Calculated properties

We ran PBEsol on MoAg [Cmmm] and found that its bulk elastic modulus is 196 GPa.

When orthorhombic NbWTaSi₆ [Fmm2] is calculated with MACE-MPA-0 (machine-learned potential), the bulk elastic modulus is 234 GPa.

When zinc-blende GaP is calculated with PET-OMAD-S (machine-learned potential), the bulk elastic modulus is 78 GPa. In the lab, it shows a bulk modulus of 88.7 GPa (zincblende).

When rhombohedral ordered In₀.₇₅Sc₀.₂₅N [R3m] is calculated with PBEsol, the bulk elastic modulus is 139 GPa.

We ran PBE+D3(BJ) on CuAu-ordered GaAs₀.₅Sb₀.₅ (on the lattice of Ga2PSb) and found that its bulk elastic modulus is 75 GPa.

When monoclinic MnFe₂ [C2/m] is calculated with MEAM (force field), the bulk elastic modulus is 147 GPa.

We ran PET-MAD-S 1.6 (machine-learned potential) on hexagonal SrLa [P6̄m2] and found that its bulk elastic modulus is 16 GPa.

When trigonal RuCuCo [P3m1] is calculated with MACE-MPA-0 (machine-learned potential), the bulk elastic modulus is 195 GPa.

We ran SevenNet-l3i5 (machine-learned potential) on cubic Cs₃Bi [Fm3̄m] and found that its bulk elastic modulus is 20 GPa.

We ran SevenNet-l3i5 (machine-learned potential) on Y2LuScO6 [P-6m2] and found that its bulk elastic modulus is 146 GPa.

When tetragonal Ba₂SrZr₃O₉ [P4/mmm] is calculated with SevenNet-l3i5+D3(BJ) (machine-learned potential), the bulk elastic modulus is 154 GPa.

We ran PET-OMat-S (machine-learned potential) on cubic NaBiSe₂ [Fd3̄m] and found that its bulk elastic modulus is 36 GPa.

When fcc Co is calculated with r2SCAN, the bulk elastic modulus is 208 GPa. In the lab, it shows a bulk modulus of 187 GPa (fcc).

When AlSb [F-43m] is calculated with PBEsol, the bulk elastic modulus is 54 GPa. Measurements on AlSb (F-43m) find a bulk modulus of 58.1 GPa.

When Hf2N2Te [P-3m1] is calculated with PBEsol, the bulk elastic modulus is 153 GPa.

We ran CHGNet 0.3.0 (machine-learned potential) on rhombohedral Pb₃Ti₃WO₁₂ [R3] and found that its bulk elastic modulus is 36 GPa.

When TaCo [Pm-3m] is calculated with PET-OMat-S (machine-learned potential) (remark: not the ground state), the bulk elastic modulus is 195 GPa.

We ran PET-MAD-S 1.6 (machine-learned potential) on orthorhombic W₃Mo₃PtAg [Pmmm] and found that its bulk elastic modulus is 230 GPa.

When hexagonal GaTaC₂ [P6₃mc] is calculated with PBE, the bulk elastic modulus is 156 GPa.

We ran MACE-MPA-0 (machine-learned potential) on zinc-blende ScN and found that its bulk elastic modulus is 142 GPa. As measured, ScN (Fm-3m) has a bulk modulus of 221 GPa (powder, synchrotron XRD in a diamond anvil cell to 53.9 GPa).

When rhombohedral SrMgSeTe [R3m] is calculated with PET-OMat-S (machine-learned potential), the bulk elastic modulus is 42 GPa.

When rock-salt HgTe is calculated with PET-OMat-S (machine-learned potential), the bulk elastic modulus is 51 GPa. As measured, HgTe (F-43m) has a bulk modulus of 42.2 GPa (quoted from Landolt-Börnstein).

We ran rev-vdW-DF2 on rutile-type WO₂ and found that its bulk elastic modulus is 300 GPa.

We ran PET-OMat-S (machine-learned potential) on hexagonal ordered Hf₀.₂₅Zr₀.₇₅N [P6̄m2] and found that its bulk elastic modulus is 234 GPa.